- tetragonal La2Si2TiZr in P-4m2: DFT-PBEsol enthalpy of formation -0.60 eV/atom
- monoclinic NbS2Se2Ta in Pm, 2/2 SL: HSE06+D3(BJ) (remark: doubtful: this method may have relaxed the cell to another structure than the given one) enthalpy of formation -1.08 eV/atom
- orthorhombic Cu2GeSSe2 in Cmc21: PBEsol+D3(BJ) (remark: doubtful: it includes the strain energy of another functional's geometry) enthalpy of formation -0.22 eV/atom
- orthorhombic As2CrMn in Pmn21: DFT (LDA) (remark: doubtful: it includes the strain energy of another functional's geometry) enthalpy of formation -0.27 eV/atom
- orthorhombic GeRuTa in Pnma: DFT-r2SCAN enthalpy of formation -0.40 eV/atom
- tetragonal CRuY2Zn in P4/mmm: DFT-PBEsol enthalpy of formation -0.41 eV/atom
- rhombohedral N2SrZr in R-3m: RPA@r2SCAN enthalpy of formation -1.47 eV/atom
- cubic Cd6Zr in Fm-3m: DFT-PBEsol enthalpy of formation 0.02 eV/atom
- LaScZr2P4 in P2/m, 1 + 1 superlattice: DFT-r2SCAN enthalpy of formation -1.59 eV/atom
- orthorhombic bismuth orthoniobate (BiNbO4) in Cmc21: SevenNet-l3i5 (machine-learned potential) enthalpy of formation -2.04 eV/atom
- triclinic AsBiGe2P2Sn2Zn2 in P1, 1/1 SL: DFT-HSE06 enthalpy of formation 0.03 eV/atom
- MgGeP2 in R3m: AM05 (remark: doubtful: it includes the strain energy of another functional's geometry) enthalpy of formation -0.10 eV/atom
- tetragonal Fe4Mn2SiSn in P4/nmm, 2/2 SL: DFT-r2SCAN (remark: doubtful: it includes the strain energy of another functional's geometry) enthalpy of formation 0.11 eV/atom
- tetragonal Ca2GePd4Si2Sn in P4mm, 1/1 SL: optB88-vdW (remark: doubtful: it includes the strain energy of another functional's geometry) enthalpy of formation -0.62 eV/atom
- monoclinic Cu4Pd3Pt3 in P2/m, 1/1 SL: DFT-r2SCAN enthalpy of formation -0.06 eV/atom
- monoclinic Ir2Ti in C2/m: DFT-HSE06 enthalpy of formation -0.89 eV/atom
- monoclinic Cl4LiTl in C2/m: HSE06+D3(BJ) enthalpy of formation -1.23 eV/atom
- YTaO4 in Cmc21: DFT-PBEsol enthalpy of formation -3.28 eV/atom [experimental value: YTaO4 (M' monoclinic, P2/c): formation enthalpy = -2067 kJ/mol (powder, 298 K, oxide melt solution calorimetry with literature oxide enthalpies)]
- cubic GaHfNiPd in F-43m: DFT-HSE06 (remark: doubtful: it includes the strain energy of another functional's geometry) enthalpy of formation -0.71 eV/atom
- rhombohedral MgOSc2 in R-3m: MS-PBEl (remark: doubtful: it includes the strain energy of another functional's geometry) enthalpy of formation -1.43 eV/atom
- monoclinic Cd2Mg4S2SeTe3 in Cm: DFT-PBEsol enthalpy of formation -0.86 eV/atom
- hexagonal B2In in P6/mmm: PET-OMAD-S (machine-learned potential) (remark: doubtful: it relaxed to a cell whose proportions differ from the given one's by over 8%) enthalpy of formation 0.54 eV/atom
- hexagonal Au2InSn in P-6m2, 1/1 SL: PET-OMAD-S (machine-learned potential) enthalpy of formation -0.22 eV/atom
- rhombohedral CrV4 in R-3m: vdW-DF-cx (remark: doubtful: it includes the strain energy of another functional's geometry) enthalpy of formation -0.03 eV/atom
- orthorhombic Al4LaSc in Pmma, 2/2 SL: DFT-PBEsol enthalpy of formation -0.46 eV/atom
- CrFe2Co in I-4m2: DFT-PBEsol enthalpy of formation 0.03 eV/atom
- monoclinic Ba2Cu2La2S3Se3 in Pm, 1/1 SL: DFT-PBEsol enthalpy of formation -1.66 eV/atom
- tetragonal BaPbS6Ti2 in P4/mmm, 2/2 SL: PET-MAD-S 1.6 (machine-learned potential) enthalpy of formation -1.49 eV/atom
- tetragonal RuTa in P4/nmm: DFT-HSE06 (remark: doubtful: it includes the strain energy of another functional's geometry) enthalpy of formation -0.31 eV/atom
- monoclinic SSe2TeZr8 in Cm, 1/1 SL: SevenNet-0 (machine-learned potential) enthalpy of formation -0.81 eV/atom
- hexagonal PbZr3 in P63/mmc: r2SCAN+rVV10 (remark: doubtful: it includes the strain energy of another functional's geometry) enthalpy of formation -0.22 eV/atom
- monoclinic Ag2Bi2S3Se3Sr2 in Pm, 1/1 SL: DFT-HSE06 enthalpy of formation -0.92 eV/atom